Calculated properties

| Crystal | Symmetry | Case | Functional | Remark | Result | lab value |
|---|---|---|---|---|---|---|
| tetragonal HfK<sub>2</sub>Cl<sub>6</sub> | I4/m | - | HSE06 | - | calculated bandgap 5.5 eV | - |
| La3AsS3 | C2 | start: r²SCAN | GW (G0W0@r2SCAN) | - | calculated bandgap 1.5 eV | - |
| orthorhombic Os<sub>2</sub>CaB<sub>2</sub> | Fddd | (111) surface plane | RPBE | - | energy of nitrogen adsorption with the revised Perdew–Burke–Ernzerhof (RPBE) functional -1.25 eV | - |
| NaLuO2 | R-3m | - | r2SCAN | - | atomic volume 13 Å^3/atom | - |
| marcasite-type CuSe<sub>2</sub> | - | (101) surface plane | PBE | - | vacuum work function 5.1 eV | - |
| CdTe with Cu impurities at 10^20.5 cm⁻³, grown at 900 °C under conditions corresponding to 1 on a scale from anion-poor (0) to anion-rich (1) | - | - | HSE (33% exact exchange) with PBEsol spin-orbit shift | - | acceptor ionization energy 0.100 eV | - |
| L12 AuCu<sub>3</sub> | Pm-3m | (221) surface plane | PBE | - | surface energy per unit area 1.3 J/m^2 | - |
| rhombohedral InLaI | R-3m | - | r2SCAN+rVV10 | - | density 5.77 g/cm³; atomisation energy per atom 3.98 eV per atom | - |
| monoclinic AlSrSiN<sub>3</sub> | Cc | - | r2SCAN | - | magnetic moment per atom 0.0 Bohr magnetons per atom | - |
| WS2, doped with 10^20.4 cm⁻³ Ta, grown at 900 °C with anion share 0.3 and 10^−3.5 bar of hydrogen, annealed at 425 °C | - | - | r2SCAN | hydrogen from H2 or its compound with the anion, whichever gives it the lower chemical potential; in holes, at the solubility limit | common logarithm of the doping limit per cubic centimetre 20.69 | - |
| 4H-SiC, doped with 10^18.3 cm⁻³ Al, grown at 1700 °C with anion share 1 | - | - | r2SCAN | an upper limit | base-10 logarithm of the compensating charge per cubic centimeter 12 | - |
| defect chalcopyrite Ga<sub>2</sub>ZnS<sub>4</sub> | - | (100) surface plane | HSE06, with the vacuum from r2SCAN+rVV10 | - | ionization energy (HSE06) 7.76 eV; HSE06 electron affinity of the most stable surface 4.08 eV | - |
| monoclinic K<sub>2</sub>VO<sub>6</sub>P | Pc | - | r2SCAN | - | E<sub>f</sub> -2.5 eV per atom | - |
| Pd2Pb2As | Cmc21 | - | r2SCAN+rVV10 | - | atomic volume 22 Å^3/atom | - |
| tetragonal ZnMgO<sub>2</sub> | P4/mmm | - | an optimally tuned hybrid (PBE-based) | - | tuned percentage of short-range HF exchange 30.6 %; ⟨r²⟩ − ⟨r⟩² of the Wannier function used for tuning 0.88 Å² | - |
| orthorhombic Ti<sub>4</sub>B<sub>4</sub>H | Pmm2 | - | r2SCAN | - | magnetic moment per atom 0.0 Bohr magnetons per atom | - |
| rhombohedral YOF | R-3m | - | r2SCAN | - | E<sub>f</sub> -4.2 eV per atom | formation enthalpy -4.266 eV/atom (powder, 298 K, oxide melt drop solution calorimetry) |
| hexagonal SnIrLa | P-62m | - | r2SCAN | - | atomic volume 23 Å^3/atom | - |
| ZrO2: monoclinic ZrO2 with 1 H added, in charge state +1, structure 5cbbff | - | - | PBEsol | - | E − E<sub>initial</sub> -0.69 eV | - |
| BaSrCu4Se4 | Pmn21 | - | r2SCAN+rVV10 | - | density 6.38 g/cm³; energy relative to competing phases 19 meV per atom; atomisation energy per atom 4.19 eV per atom | - |
| MgO | Fm-3m | - | an optimally tuned hybrid | - | calculated bandgap 8.2 eV | band gap 7.8 eV (magnesia) |
| monoclinic Bi<sub>5</sub>SbO<sub>16</sub>P<sub>2</sub> | P2 | - | r2SCAN+rVV10 | - | E<sub>f</sub> -1.7 eV per atom | - |
| tetragonal ZnSmPO | P4/nmm | - | HSE06 | 4f levels left out | calculated bandgap 1.6 eV | - |
| orthorhombic Bi<sub>3</sub>Ni | Pnma | (100) surface plane, spin-restricted | r2SCAN+rVV10 | - | surface energy per unit area 0.4 J/m^2 | - |